Computed values

Crystal & Space group & System & Method & Volume [Å³ per atom] & experiment \\
\hline
tetragonal Ba₄Zr₃O₁₀ & I4/mmm & - & r2SCAN+rVV10 & 15.6 & - \\
triclinic Sc₁₇IrMo₃O₃₆ & P1 & - & r²SCAN & 11.3 & - \\
monoclinic Ga₂Ti₂O₇ & P2₁/c & - & r²SCAN & 12.5 & - \\
Eu5Al9 & R-3m & - & r²SCAN & 23.2 & - \\
anti-bixbyite trimagnesium dinitride & - & - & r²SCAN & 12.2 & - \\
orthorhombic LiMgSbO₄ & Imma & - & HSE06 & 11.3 & - \\
triclinic LaBN₂ & P1̄ & - & r²SCAN & 12.8 & volume 12.64 Å³/atom (diffraction) \\
hexagonal Al₃BC₃ & P6₃/mmc & - & r²SCAN & 11.3 & - \\
tetragonal Hf₄N₅ & I4/m & - & LDA & 12.1 & - \\
Tl23AgMg4Cl32 & Cmmm & - & HSEsol & 32.5 & - \\
monoclinic Li₉BaPd₃ & C2/m & - & r²SCAN & 18.4 & - \\
cubic TiGe & Fm3̄m & spin polarisation off & r²SCAN & 17.3 & - \\